Crystal & Symmetry & System & experimental value & Functional & Result \\
\hline
Pb4CdTe5 & I4/mmm & +2% biaxial strain in the (001) plane & - & HSE06 & out-of-plane strain normal to (001) -0.372 % \\
BiGaTeO$_{6}$ & P312, trigonal & - & - & PBEsol & E$_{f}$ -1.47 eV/atom \\
Cd$_{4}$MnSe$_{4}$Te & I$\bar{4}$, tetragonal & - & - & PBEsol & incompressibility 50 GPa \\
h-WO$_{3}$ & P6/mmm, hexagonal & +1% isotropic strain within the (11$\bar{2}$0) plane & unstrained WO3 (P6/mmm): a = 7.298, c = 3.899 Å (diffraction); unstrained WO3 (monoclinic, P21/c): density = 7.2 g/cm³ & HSE06 & unit cell dimension a 7.419 angstrom; c 3.828 angstrom; crystallographic density D$_{x}$ 6.371 g/cm3; mean nearest-neighbor separation 1.904 angstrom; minimum distance from W to its nearest neighbors 1.893 angstrom; maximum first-shell bond length around tungsten 1.914 angstrom \\